Computed values

r2SCAN meta-GGA run on half-Heusler ZrCoSb [F-43m] finished: unit cell dimension a = 6.065 Å; vs experiment: a = 6.074 Å (300 K, powder XRD)
DFT-LDA run on Ge3N8Si3 [Pm, #6], oxygen on the nitrogen site (site 6 of 8), sublattice concentration 1/16 finished: calculated maximum bandgap in the neighbourhood of the Fermi energy = 3.171 eV, calculated gap between the highest occupied and lowest unoccupied levels = 0.000 eV
vdW-DF run on CoNi2Si6 (cobalt nickel silicide) [P-3m1, #164] (remark: doubtful: it includes the strain energy of another functional's geometry) finished: enthalpy of formation = -0.15 eV per atom
rigid-ion Morse (force field) run on Mg3ZnO4 [I4/mmm], (100) surface, 6.4 Å film finished: surface energy per unit area = 1.08 J/m^2